Calculated properties

Compound; Symmetry; System; expt.; Method; Remark; Result
thallium(I) oxide; R-3m; -; -; PBE0; -; calculated smallest valence-to-conduction band separation at the same k-point 1.87 eV
OsO4; C2/c; -; formation enthalpy = -93.6 kcal/mol, or -0.812 eV/atom (298 K); SCAN; -; ΔHf -1.04 eV per atom
chromium tetraphosphide; C2/c; -; -; vdW-DF2; in its own antiferromagnetic order; magnetization M 0.00 μB/atom
Hg3Cs2S4; Ibam; -; -; PBE0; -; ΔHf -0.70 eV per atom
rock-salt rubidium bromide; -; at the r2SCAN+rVV10 geometry; band gap = 7.2 eV (NaCl structure); GLLB-SC; -; calculated smallest valence-to-conduction band separation at the same k-point 8.46 eV
Co3YB2; P6/mmm; -; -; rev-vdW-DF2; -; spin magnetic moment of Co 0.00 μ_B
C15 ZrCr2; Fd-3m; -; -; rVV10; -; "elastic stiffness constant C33 252 GPa; elastic stiffness constant C44 60.4 GPa; elastic stiffness constant C66 60.4 GPa"
lanthanum tetraboride; P4/mbm; -; a = 7.3, c = 4.17 Å (ThB4 type); B3LYP; -; "unit-cell parameter a 7.341 Å; c 4.212 Å"
B20 cobalt monosilicide; -; -; bulk modulus = 207 GPa; optB88-vdW; -; incompressibility 209 GPa
barium magnesium fluoride; Cmc21; -; -; revTPSS; -; ΔHf -3.69 eV per atom
rock-salt europium(II) sulfide; -; -; -; PBE0; -; calculated smallest valence-to-conduction band separation at the same k-point 1.67 eV
KTiO(AsO4); Pna21; -; -; RPBE; -; ΔHf -2.00 eV per atom
magnesium chromite; Fd-3m; -; -; r2SCAN; in its own antiferromagnetic order; magnetization M 0.00 μB/atom
tetragonal zinc fluoride; -; -; formation enthalpy = -764.4 kJ/mol (298 K, fluorine bomb calorimetry); revTPSS; -; ΔHf -2.21 eV per atom
NaGe3P3; Pmc21; -; -; vdW-DF-cx; -; ΔHf -0.18 eV per atom
sodium bromate; P213; -; C44 = 15 GPa (cubic, single crystal, 298 K); HSEsol; -; "elastic stiffness constant C33 59.7 GPa; elastic stiffness constant C44 17.8 GPa; elastic stiffness constant C66 17.8 GPa"